Calculations on AuCs5P2 (R-3m) with DFT (r2SCAN) yield a bulk modulus of 19 GPa.
Calculations on tantalum replacing zirconium in PdZrSi (Pnma) (sublattice concentration 1/8) with DFT (PBEsol) yield a computed gap between filled and empty levels of 0.000 eV.
Calculations on Sc5As4Se (I4/m) with DFT (r2SCAN) yield a density of states within about 0.4 eV of the Fermi level of 0.229 states/eV per atom.
As measured, Y2Be2SiO7 (P-421m) has a volume of 10.50 Å³/atom (diffraction). Calculations on melilite-type Y2Be2SiO7 with DFT (PBEsol) yield a volume of 10.4 Å³/atom.